Simulation summary

HSE06 predicts that a (001)-oriented B20 RuGe surface (space group P2$_1$3) (slab thickness = 9.7 Å) has a WF of 4.7 eV. In the lab, SrB6 (Pm-3m) shows a work function of 2.845 eV (polycrystal, thermionic effective work function). HSE06 gives a (311)-oriented strontium hexaboride surface (space group Pm$\bar{3}$m) (slab thickness = 6.3 Å) a WF of 3.7 eV. LDA predicts that a (11$\bar{2}$0)-oriented ordered SnS$_{0.2}$Se$_{0.8}$ surface (space group R$\bar{3}$m) (slab thickness = 6.3 Å) has a WF of 4.4 eV. PBEsol predicts that a (110)-oriented ordered Sb$_2$Se$_{1.5}$Te$_{1.5}$ surface (space group P$\bar{1}$) (slab thickness = 10.5 Å) (remark: doubtful: the cells may differ in a second way, such as a distortion that only some of them made, so their differences needn't come from the stated change) has a WF of 5.3 eV. PBE+D3(BJ) predicts that a two-dimensional crystal of 2H-niobium disulphide (space group P6$_3$/mmc) (4 layers thick) has a WF of 6.1 eV. PBE predicts that a (11$\bar{2}$0)-oriented TaMoN$_2$ surface (space group P3m1) (slab thickness = 6.1 Å) has a WF of 3.6 eV. PBEsol predicts that a (100) surface slab of MgPb (around 11 Å in thickness, indices relative to the ordered structure's axes, outermost Mg exchanged for Li) has a WF of 3.7 eV. WC gives a (101)-oriented ThCr2Si2-type SrCo$_2$P$_2$ surface (slab thickness = 3.5 Å) a WF of 4.3 eV.